[PBE] Fe4Co2AgAu (Pmmm), 2 + 2 superlattice: E_form = 0.2 eV per atom
[PBEsol+D3] InTe, freestanding sheet, 180°-twisted bilayer, Te-on-In stacking: E_vac − E_VBM = 5.0 eV
[PBE] RbCl (Pm-3m): volume = 32 A^3/atom; vs expt.: RbCl (Fm-3m): volume = 35.60 Å³/atom (diffraction)
[LDA] Rb2SnCdI6 (P4/m) (remark: doubtful: it includes the strain energy of another functional's geometry): E_form = -1.3 eV per atom
[PW91] LaO6Sc2Y (P-3m1), superlattice, 1/1 stacking: CBM effective mass = 0.98 m_e
[r2SCAN] HfZr3N4 (Cmmm): lattice parameter along the a axis = 6.469 Å, lattice parameter b = 9.141 Å, lattice parameter c = 3.228 Å, theoretical density = 8.842 g cm⁻³, mean nearest-neighbour distance = 2.264 Å, avg. distance from N to its 6 NNs = 2.285 Å
[PBE] TaNbMo2As4 (P-1), 2 + 2 superlattice: theoretical density = 9.209 g cm⁻³, mean nearest-neighbour distance = 2.555 Å, lattice parameter along the a axis = 6.117 Å, lattice parameter b = 6.528 Å, lattice parameter c = 6.913 Å, avg. distance from Nb to its 6 NNs = 2.673 Å
[LDA] IrNi3 (R-3m): net magnetic moment μ = 0.5 Bohr magnetons per atom
[LDA] α-SSn (Pnma): volume = 23 A^3/atom; vs expt.: volume = 24.54 Å³/atom (diffraction)
[PBE+D3(BJ)] GaSe, sheet, two layers, turned 180°, Se over Se: E_vac − E_VBM = 5.6 eV
[PBE+D3(BJ)] GaTe, freestanding sheet: electron affinity χ = 3.8 eV
[LDA (VWN)] Ag2MgSc (Fm-3m): computed bandgap = 0.0 eV
[HSE06] MoSe2, freestanding sheet, bilayer, 180° twist, Se above a hollow site: E_vac − E_VBM = 5.5 eV
[PBE] AgPb (P4/mmm), 1 + 1 superlattice: (ρλ)_c = 10.57 10⁻¹⁶ Ω m²
[r2SCAN] SSe2TeZn4 (P3m1), superlattice, 1/1 stacking: CBM effective mass = 0.14 m_e
[HSE06] S2W, freestanding sheet: E_vac − E_VBM = 6.2 eV
[PBE] Cd4S3Se (Amm2): E_form = -0.6 eV per atom
[r2SCAN] Br3Cd2Cl3Cs2 (R-3m), superlattice, 2/2 stacking: theoretical density = 4.401 g cm⁻³, mean nearest-neighbour distance = 2.906 Å, lattice parameter along the a axis = 7.646 Å, lattice parameter c = 37.41 Å, avg. distance from Cl to its 2 NNs = 2.648 Å, avg. distance from Br to its 2 NNs = 2.759 Å
[PBE+D3(BJ)] BiSbSe2Te, freestanding sheet: E_form = -0.2 eV per atom
[LDA] AsBiGa4PSb (Cm), superlattice, 2/2 stacking: volume = 25 A^3/atom
[LDA] LT-GePtTi: volume = 17 A^3/atom
[PBE] AlGaIn2Sb4 (R3m), superlattice, 1/1 stacking: volume = 33 A^3/atom
[PET-OMat-S (machine-learned potential)] AsCoPdSb (Pmm2): E_form = -0.2 eV per atom
[PBEsol+D3(BJ)] Se2Sr (I4/mmm): computed bandgap = 0.6 eV
[PET-OMat-S (machine-learned potential)] GeLa2Pt2Si (Imm2), superlattice, 1/1 stacking: E_form = -1.1 eV per atom
[PBE+D3(BJ)] Al2SeTe, freestanding sheet, parallel-stacked bilayer, Se on top of Al (remark: doubtful): electron affinity χ = 3.7 eV
[PBE] MoS4W (P-6m2) (remark: doubtful: it includes the strain energy of another functional's geometry): E_form = -0.9 eV per atom
[optB88-vdW] AlGeLa2Pt4Si2 (P21/m), superlattice, 2/2 stacking: DOS near E_F (about ±0.4 eV) = 0.483 states/eV per atom
[BLYP] MoN2W (P3m1), superlattice, 2/2 stacking: computed bandgap = 0.0 eV
[optB86b-vdW] MoS2, freestanding sheet, bilayer, parallel stacking, S above a hollow site: computed bandgap = 1.2 eV
[PBE+D3(BJ)] InS, freestanding sheet, parallel-stacked bilayer, S on top of In: lattice parameter along the a axis = 3.870 Å, mean nearest-neighbour distance = 2.532 Å, distance between the outermost atomic planes = 13.23 Å, interlayer separation d (center to center) = 8.051 Å
[SevenNet-0 (machine-learned potential)] AlGaN6Sc4 (P4/mmm), superlattice, 1/1 stacking: incompressibility = 236 GPa